Compound  Space group  experiment  Theory  Heat of formation [eV/atom]
cubic HoIr  Pm-3m  formation enthalpy -161 kJ/mol, or -0.836 eV/atom (298 K, high temperature calorimetry)  r2SCANh  -1.02
tetragonal bismuth(III) oxyiodide  -  -  vdW-DF3-opt2  -1.07
cubic FeV2O4  Fd-3m  -  r2SCAN+U  -2.25
gamma-lithium aluminium oxide  -  formation enthalpy -1190 kJ/mol, or -3.08 eV/atom (298 K, Kubaschewski's thermochemical tables)  HSE06+D3  -2.89